lanarkite-type Pb2MoO5; r2SCAN+rVV10; volume per atom: 16.9 Å3/atom [lab value: volume = 17.19 Å³/atom (293 K, diffraction)]
Sn2P2S6 (#148); vdW-DF-cx; net magnetization: 0.00 Bohr magnetons per atom
ScGaO3 (C2/m); HSEsol; theoretical smallest direct gap: 5.37 eV; bandgap calculated with spin–orbit coupling (SOC): 5.36 eV; mass density: 4.69 g cm⁻³; signed distance to the hull of all other phases (positive above): 2 meV per atom
NbFeSi2 (Pbam); r2SCAN; bulk modulus B: 179 GPa
HgSnBi2 (Pmmn); r2SCAN+rVV10; mass density: 10.49 g cm⁻³; signed distance to the hull of all other phases (positive above): 94 meV per atom; cohesive energy E_c: 2.20 eV per atom; DOS at E_F: 0.46 per eV per atom
Sc5Se6 (#12), NSP calculation; r2SCAN; volume per atom: 21.9 Å3/atom
ZrAu2 (#139); r2SCAN+rVV10; ΔE_f: -0.64 eV per atom
CdIn4As4Se (#160); r2SCANh; theoretical bandgap: 0.54 eV
Cd4ZnS5 (R3m); the study of doping limits (r2SCAN, against HSE06's band edges); upper limit of the Fermi level under n-type doping, measured down from the CBM: -0.54 eV; p-type pinning level E_pin − E_VBM: 0.00 eV; max(n-type doping limit below CBM, p-type doping limit above VBM): 0.00 eV
D88 Ti5Si3; r2SCAN+rVV10; ΔE_f: -0.82 eV per atom [lab value: formation enthalpy = -139 kcal/mol (298 K)]
Hg3BeSe4 (#121); r2SCAN+rVV10; theoretical bandgap: 0.30 eV
GdMg2Cu (Cmcm); r2SCAN; volume per atom: 21.8 Å3/atom
Zr4Zn2N (#227); r2SCAN+rVV10; G-modulus: 57 GPa; Young's modulus of elasticity: 150 GPa
alpha-BaZn2As2 (Pnma); r2SCAN+rVV10; frequency of the lowest Γ-point optical mode: 51 cm-1; highest Γ-point phonon frequency without LO–TO splitting: 231 cm-1
AlNbO4 (#109); r2SCAN; mass density: 4.93 g cm⁻³; signed distance to the hull of all other phases (positive above): 58 meV per atom; cohesive energy E_c: 6.60 eV per atom
Dy3BiO3 (#12); r2SCAN; mass density: 9.44 g cm⁻³; signed distance to the hull of all other phases (positive above): 30 meV per atom